Simulation summary

Calculations on Mo2STe3 (P3m1) (-1% biaxial strain in the (0001) plane) with HSE06 yield a computed Eg^dir of 1.065 eV. With PBEsol, we obtain for Ru₃Co₂Al₅ (P2/m) (remark: doubtful: it includes the strain energy of another functional's geometry) a formation enthalpy of -0.61 eV atom⁻¹. With rev-vdW-DF2, we obtain for Cu₂GeS₃ (copper germanium sulfide) (Cc) (same cell size and shape as Cu₂GeSe₃) (remark: doubtful: the gap is so narrow that the bands may be crossed or inverted) a computed band gap Eg of 0.08 eV. Experiment gives unstrained Cu2GeS3 (Cc) a band gap of 1.59 eV (exciton photoluminescence). Calculations on In₃AlO₆ (Cm) with PBEsol yield a volumetric mass density of 6.393 g/cc, a nearest-neighbor distance averaged over all atoms of 1.992 Å, a cell parameter a of 11.77 Å, a lattice parameter b of 3.196 Å, a c of 6.663 Å and a β angle of the conventional unit cell of 104.4 degrees. Calculations on CsCl-type CsH (Pm-3m) (+1.5% shear strain between [110] and [001]) with r2SCAN yield a hole conductivity effective mass (directional harmonic mean) of 0.532 m_e. Calculations on TaV₂WCN₃ (P3m1) with PET-OMAD-S (machine-learned potential) yield a C44 of 223.2 GPa. With SevenNet-l3i5 (machine-learned potential), we obtain for a free-standing 2D crystal of BiSbTe₃ a formation enthalpy of -0.19 eV atom⁻¹. Calculations on NbCrMo₄N₆ (P3m1) with PBE yield an average DOS within approximately ±0.4 eV of the Fermi level of 0.530 states/eV per atom, a spin polarisation near the Fermi level of 11.03 % and a highest spin magnetic moment among all atomic sites of 1.303 Bohr magnetons. With PBEsol, we obtain for NiRu₂Co (P6̄m2) a total magnetic moment per atom of 0.20 μB/atom. Calculations on cubic double perovskite strontium nickel tungstate with mBJ yield a highest spin magnetic moment among all atomic sites of 1.796 Bohr magnetons. Measurements on Sr2NiWO6 (tetragonal B-site ordered double perovskite, I4/m) find an ordered moment of 1.9 μB (for Ni, 1.5 K, neutron powder diffraction). Calculations on orthorhombic copper germanium selenide with PBEsol yield an average DOS within approximately ±0.4 eV of the Fermi level of 0.192 states/eV per atom. With PBEsol, we obtain for a sheet of BiSbS3 a lowest Γ-point phonon frequency excluding acoustic modes (imaginary reported as negative) of 49.52 cm-1.